First-principles data

Be$_{4}$CsAs$_{2}$P in C2/m was studied in DFT-PBEsol (remark: doubtful: it relaxed to a cell whose proportions differ from the given one's by over 8%), where its volume equals 17.4 Å³/atom.

Within DFT-r2SCAN, AgCu6Ge in P-6m2 is found to have a volume of 12.7 Å³/atom.

Be$_{2}$GeSiSb$_{4}$ in I$\bar{4}$ was studied in DFT-PBEsol, where its volume equals 24.5 Å³/atom.

Within PET-OMat-S (machine-learned potential), AlRuZr$_{4}$C$_{2}$ in P$\bar{6}$m2 is found to have a volume of 16.6 Å³/atom.

SbNS2Cl6 in Immm was studied in HSE06+D3, where its volume equals 27.4 Å³/atom. When it is measured, the volume is 26.22 Å³/atom (diffraction).

C$_{18}$H$_{15}$NO$_{2}$ in P2$_{1}$ (pressure: 1.5 GPa) was studied in r2SCAN+D4, where its volume equals 8.4 Å³/atom. As measured, C18H15NO2 (P21) at ambient pressure has a volume of 9.53 Å³/atom (193 K, diffraction).

Within DFT-HSE06, GaMn$_{6}$ZrSi$_{5}$ in P$\bar{6}$m2 (remark: doubtful) is found to have a volume of 15.2 Å³/atom.

Within r2SCAN-L, Pd$_{5}$Ir$_{3}$ in P4/mmm is found to have a volume of 14.9 Å³/atom.

InNb$_{3}$ in P6$_{3}$/mmc was studied in DFT-r2SCAN, where its volume equals 18.9 Å³/atom. Measurements on InNb3 (Pm-3n) find a volume of 18.64 Å³/atom (diffraction).

Within DFT-r2SCAN, AlY$_{3}$Te$_{6}$ in R$\bar{3}$ is found to have a volume of 32.8 Å³/atom.

Within rVV10, Pb$_{2}$H$_{2}$Cl$_{4}$ in P2$_{1}$/c is found to have a volume of 26.3 Å³/atom.

Within DFT-r2SCAN, Mo2IrCo2Pt3 in Pmm2 is found to have a volume of 14.3 Å³/atom.